Simulation summary

Q: What does LDA give for MgLi2Sn in Fm-3m (remark: without LO-TO splitting)?
A: The maximum zone-center phonon frequency (no LO-TO splitting) is 347 cm-1.

Task: estimate the r2SCAN result for NiAs-type NiTe in P6₃/mmc ((0001) in-plane biaxial strain of +1%) (remark: without LO-TO splitting).
Answer: maximum zone-center phonon frequency (no LO-TO splitting) 199 cm-1

Task: estimate the PBEsol result for trigonal InAlN₂ in P3m1 (uniaxial [0001] strain of +0.5%) (remark: without LO-TO splitting).
Answer: maximum zone-center phonon frequency (no LO-TO splitting) 702 cm-1

Task: estimate the r2SCAN result for trigonal MgCdSSe in P3m1 (ε_biax = -2.4% in the (101̄0) plane, all other strains zero) (remark: without LO-TO splitting).
Answer: maximum zone-center phonon frequency (no LO-TO splitting) 337 cm-1

Task: estimate the PET-OMAD-S (machine-learned potential) result for monoclinic SnGeSiN₄ in Pm (remark: without LO-TO splitting).
Answer: maximum zone-center phonon frequency (no LO-TO splitting) 958 cm-1

Task: estimate the r2SCAN result for rhombohedral InGaS₃ in R3c ((0001) in-plane biaxial strain of -3%) (remark: without LO-TO splitting).
Answer: maximum zone-center phonon frequency (no LO-TO splitting) 376 cm-1

Q: What does PBEsol give for Ca2AsCl in P3m1 (+3% biaxial strain in the (0001) plane, other dimensions held) (remark: without LO-TO splitting)?
A: The maximum zone-center phonon frequency (no LO-TO splitting) is 234 cm-1.

Q: What does PBE give for cubic YRh₃C in Pm3̄m (remark: without LO-TO splitting)?
A: The maximum zone-center phonon frequency (no LO-TO splitting) is 327 cm-1.

In experiments on SiO2 (P42/mnm), the highest zone-centre phonon is 966.2 cm⁻¹ (Raman).
Q: What does RPBE give for β-tridymite SiO₂ in P6₃/mmc (remark: without LO-TO splitting)?
A: The maximum zone-center phonon frequency (no LO-TO splitting) is 1199 cm-1.

Q: What does r2SCAN give for orthorhombic TiMo in Cmmm (applied [100]–[010] shear of +3.38%) (remark: without LO-TO splitting)?
A: The maximum zone-center phonon frequency (no LO-TO splitting) is 236 cm-1.

Q: What does PET-MAD-S 1.6 (machine-learned potential) give for tetragonal Co₂GaAl in P4/mmm (remark: without LO-TO splitting)?
A: The maximum zone-center phonon frequency (no LO-TO splitting) is 386 cm-1.

Q: What does PET-OMat-S+D3(BJ) (machine-learned potential) give for rhombohedral Ga₂Al₂BP₅ in R3m (remark: without LO-TO splitting)?
A: The maximum zone-center phonon frequency (no LO-TO splitting) is 711 cm-1.

Task: estimate the GFN1-xTB (tight binding) result for CuPt-ordered GaAlAs₂ in R3m (uniaxial [0001] strain of +1.5%) (remark: without LO-TO splitting).
Answer: maximum zone-center phonon frequency (no LO-TO splitting) 319 cm-1

Q: What does PBEsol give for tetragonal ScTlTe₂ in I4/mcm (remark: without LO-TO splitting)?
A: The maximum zone-center phonon frequency (no LO-TO splitting) is 266 cm-1.

When unstrained Bi2Se3 (R-3m) is measured, the highest zone-centre phonon is 173 cm⁻¹ (Raman).
Task: estimate the PET-OMat-S+D3(BJ) (machine-learned potential) result for rhombohedral Bi₂Se₃ in R3̄m ((0001) in-plane biaxial strain of +2%) (remark: without LO-TO splitting).
Answer: maximum zone-center phonon frequency (no LO-TO splitting) 167 cm-1

Task: estimate the MACE-MPA-0 (machine-learned potential) result for trigonal CrTiMoN₃ in P3m1 (remark: without LO-TO splitting).
Answer: maximum zone-center phonon frequency (no LO-TO splitting) 472 cm-1

Task: estimate the PBEsol result for monoclinic Ge₃Si in C2/m (ε_biax = -3% in the (001) plane, all other strains zero) (remark: without LO-TO splitting).
Answer: maximum zone-center phonon frequency (no LO-TO splitting) 499 cm-1

Task: estimate the PBEsol result for rhombohedral ScInN₂ in R3̄m (remark: without LO-TO splitting).
Answer: maximum zone-center phonon frequency (no LO-TO splitting) 581 cm-1

Q: What does SevenNet-0 (machine-learned potential) give for rhombohedral YInFe₂O₆ in R32 (remark: without LO-TO splitting)?
A: The maximum zone-center phonon frequency (no LO-TO splitting) is 576 cm-1.

Task: estimate the vdW-DF-C09 result for cubic Sn₅C₃ in P4̄3m (remark: without LO-TO splitting).
Answer: maximum zone-center phonon frequency (no LO-TO splitting) 471 cm-1

Q: What does LDA give for Ta2N in P-3m1 (remark: without LO-TO splitting)?
A: The maximum zone-center phonon frequency (no LO-TO splitting) is 586 cm-1.

Q: What does PBEsol give for a two-dimensional crystal of GaN (remark: without LO-TO splitting)?
A: The maximum zone-center phonon frequency (no LO-TO splitting) is 771 cm-1.

In experiments on LiNbO3 (R-3), the highest zone-centre phonon is 738 cm⁻¹ (powder, Raman scattering).
Q: What does PET-MAD-S 1.6 (machine-learned potential) give for ferroelectric LiNbO3 in R3c (remark: without LO-TO splitting)?
A: The maximum zone-center phonon frequency (no LO-TO splitting) is 861 cm-1.

Q: What does PBEsol give for tetragonal LiInF₂ in P4/mmm (remark: without LO-TO splitting)?
A: The maximum zone-center phonon frequency (no LO-TO splitting) is 181 cm-1.